First-principles data

With DFT-PBE, we obtain for a (100) film of ZrTiSi2 (about 10 Å thick (on the ordered crystal's own axes), with Ta for the outermost Zr) a calculated band gap Eg of 0.00 eV.
Calculations on the (100) surface of MnP-type IrSi (Pnma) (8.4 Å film) with DFT-r2SCAN yield an E_vac − EF of 5.07 eV. When IrSi (Pnma) is measured, the work function is 5.08 eV (photoemission in UHV).
Calculations on PrYH6 (P4/mmm, tetragonal) with DFT-PBE yield a maximum atom-resolved spin moment of 1.937 μB.
Calculations on Ti4CN (I-4m2, tetragonal) with DFT-PBEsol yield a lattice parameter along the a axis of 4.159 Å, a c-axis length of 8.802 Å, a density ρ of 4.744 g/cm^3, an average nearest-neighbor distance ⟨dNN⟩ of 2.057 Å and a minimum atomic pair distance r_min of 2.046 Å.
Calculations on the Ge_As defect in ordered AlP0.75As0.25 (I-42m, tetragonal) (under -0.5% of biaxial strain in the (001) plane, 1 in 4) with DFT-HSE06 yield a calculated maximum bandgap in the neighbourhood of the Fermi energy of 1.097 eV, a calculated HOMO-LUMO energy gap ΔEHL of 0.000 eV and a maximum atom-resolved spin moment of 0.271 μB.
Calculations on ZrTiH2 (Pmmm) with DFT-PBE yield a lattice parameter along the a axis of 3.067 Å, a unit-cell parameter b of 3.147 Å and a c-axis length of 4.794 Å.
With PBE+rVV10L, we obtain for the V_Nb^{0} defect in WC-type niobium nitride (36-atom cell) an average DOS within approximately ±0.4 eV of the Fermi level of 0.212 states/eV per atom.
With PET-OMat-S (machine-learned potential), we obtain for a TiCd(100) slab (P4/nmm, tetragonal) (4.3 Å film) a surface energy γ of 1.28 J m-2.